DFT results

Calculations on monoclinic ordered Na0.5Li0.5BF4 in Cm (treated as non-magnetic) with DFT (PBE) yield a calculated density of 2.19 g/cm3 and a cohesive energy (E_coh) of 4.98 eV per atom.
With r2SCAN+U, we obtain for tetragonal NiHfWO6 in P42nm (remark: the magnetic order is undecided) a maximum on-site magnetic moment of 1.71 μ_B, a saturation magnetic polarisation J_s of 0.23 T and an E(lowest non-FM order) − E(FM) of 0.0 meV per magnetic atom.
Calculations on FeS in I-4m2 (double counting: following, kelvin: 600) with PBEsol+DMFT at 600 K yield a magnetic-ion contribution to the states at the poorer edge of that gap of 88 %.
With r2SCAN+D4, we obtain for BiBr3 in R-3c a net spin moment of 0.00 μB/atom.
With r2SCAN+U, we obtain for tetragonal KCo2O4 in I-4 a calculated density of 3.08 g/cm3.
Calculations on CaMn4Al8 in I4/mmm with r2SCAN meta-GGA yield a calculated VBM–CBM gap of 0.00 eV.
Calculations on Heusler Ni2HfGa with DFT (PBE) yield a ΔE_f of -0.54 eV per atom.
Calculations on tetragonal PaAl3 in I4/mmm with r2SCAN meta-GGA yield a cell volume per atom of 20.0 Å^3/atom.
Calculations on rhombohedral Tl3AsS3 in R3m with r2SCAN+rVV10 yield an energy released on O2 uptake of 4.20 eV per molecule and a relative mass taken up as O2 in the first step of 8.2 %.
Calculations on Lu2HgF8 in Ama2 with HSE06 hybrid DFT yield a net spin moment of 0.00 μB/atom.
With r2SCAN+rVV10, we obtain for trigonal HgReCl6 in P-31c a ΔE_f of -0.89 eV per atom.
Calculations on monoclinic LiBO2 in P21/c (treated as non-magnetic) with r2SCAN+rVV10 yield a bulk modulus of 63 GPa.
With r2SCAN meta-GGA, we obtain for tetragonal Be6C2N in I4/mmm a calculated density of 2.52 g/cm3, an E_hull (compound itself excluded from the hull) of 347 meV atom⁻¹, a cohesive energy (E_coh) of 4.94 eV per atom and a total density of states (TDOS) at E_F of 0.09 per eV per atom.
With r2SCAN+U, we obtain for monoclinic Li5Ni8Al5O18 in Cm a ΔE_f of -2.19 eV per atom.
Calculations on tetragonal LiFe2VS4 in P-42m with r2SCAN+rVV10 yield a calculated minimum direct energy gap of 0.71 eV.
Calculations on orthorhombic Fe4O5 in Cmcm with r2SCAN+U (remark: the magnetic order is undecided) yield a maximum on-site magnetic moment of 3.89 μ_B and a saturation magnetic polarisation J_s of 0.00 T.
Calculations on cubic LuIn in Pm-3m with r2SCAN meta-GGA yield a cell volume per atom of 24.7 Å^3/atom.
Calculations on monoclinic KPt2ScO6 in C2/m with r2SCAN meta-GGA yield a ΔE_f of -1.65 eV per atom.
With r2SCAN meta-GGA, we obtain for tetragonal Rb2AgCuF6 in I4/mmm a calculated density of 5.00 g/cm3, an E_hull (compound itself excluded from the hull) of -18 meV atom⁻¹ and a cohesive energy (E_coh) of 3.61 eV per atom.
Calculations on Fe2TiS4 in I-42m with a test of r2SCAN's magnetic order (no splitting calculated) yield an average altermagnetic spin splitting (HSE06) of 0.000 eV.
With r2SCAN meta-GGA, we obtain for orthorhombic ZrCuB in Pmmm a cell volume per atom of 12.8 Å^3/atom.
Calculations on Cs3TlF6 in R-3 with r2SCAN meta-GGA yield a net spin moment of 0.00 μB/atom.
Calculations on orthorhombic MgTi2O5 in Cmcm with PET-OMat, quasi-harmonic to first order, on a structure that the potential relaxed and DFT didn't yield an α_L (directional avg., 300 K, ML potential) of 9.0 ppm/°C, a mean α_L (ML potential, 300–1000 K) of 10.7 ppm/°C, a Grüneisen parameter γ at room temperature (MLIP) of 1.56, a (∂P/∂T)_V at room temperature from a machine-learned interatomic potential of 4.14 MPa/K, a MLIP-predicted coefficient of thermal expansion α_a at room temperature of 2.2 ppm/°C and a MLIP-predicted axial thermal expansion coefficient α_b at room temperature of 12.3 ppm/°C. Experimentally, it has a linear thermal expansion coefficient of 10 10⁻⁶/K (polycrystal, 99.9% dense, 323 to 1273 K, thermomechanical analysis).
With r2SCAN+rVV10, we obtain for monoclinic AgAl2Te3Br in Cm a calculated density of 4.63 g/cm3, an E_hull (compound itself excluded from the hull) of 39 meV atom⁻¹ and a cohesive energy (E_coh) of 3.36 eV per atom.